Calculated properties

Calculations on Rb₃TeO₃F₃ (R3) (on the lattice of Cs3TeO3F3) with r²SCAN0 yield a theoretical band gap of 5.36 eV.

With PBEsol+DMFT, we obtain for NbPdSi (Pnma) a maximum long-time d-shell magnetic moment in the paramagnetic phase of 0.074 μ_B, a largest instantaneous d-shell magnetic moment of 1.743 μ_B and an effective mass enhancement of 1.101.

Calculations on La3YLu2O9 (P3m1) with PBE0 yield a theoretical band gap of 6.11 eV.

Experiment gives Na3SbCo2O6 (C2/m) an ordered moment of 1.79 μB (for Co, 1.5 K, neutron powder diffraction). Calculations on Na3SbCo2O6 (C2/m) (spins parallel) with r2SCAN yield a maximum local spin moment of 2.648 μ_B.

With GLLB-SC, we obtain for Rb₄HfSe₄ (I4̄2m) (+1.5% biaxial strain in the (001) plane) a theoretical lowest direct bandgap of 5.438 eV.

Calculations on Mn₂SnPb₃ (Fmm2) with PBEsol+DMFT yield a maximum long-time d-shell magnetic moment in the paramagnetic phase of 3.163 μ_B and a largest instantaneous d-shell magnetic moment of 3.393 μ_B.

With EV93, we obtain for yttrium oxytelluride (I4/mmm) a directional harmonic mean hole mass ⟨1/mh*⟩⁻¹ of 0.438 m0.

With LDA+U, we obtain for KNiO6I (P312) a bulk modulus B of 69 GPa.